First-principles data

PBEsol predicts that Cs3HF2 (space group No. 71) has a volume of 27 Å³/atom.

PET-OMat-S (machine-learned potential) gives MnFeNi2 (space group P4mm) a volume of 11 Å³/atom.

PBEsol gives Ga5P2As3 (space group Imm2) a volume of 22 Å³/atom.

MACE-MPA-0 (machine-learned potential) gives AlGaN2 (space group Cm) a volume of 11 Å³/atom.

LDA gives NbMoAs2 (space group Imm2) a volume of 16 Å³/atom.

PET-MAD-S 1.6 (machine-learned potential) gives Ca2PI (space group No. 166) a volume of 30 Å³/atom. Experimentally, it has a volume of 29.75 Å³/atom (diffraction).

PET-MAD-S 1.6 (machine-learned potential) predicts that Ge2Sb2Se2Te3 (space group No. 8) has a volume of 31 Å³/atom.

MACE-MPA-0+D3(BJ) (machine-learned potential) gives In2Hf2O7 (space group C2/m) a volume of 15 Å³/atom.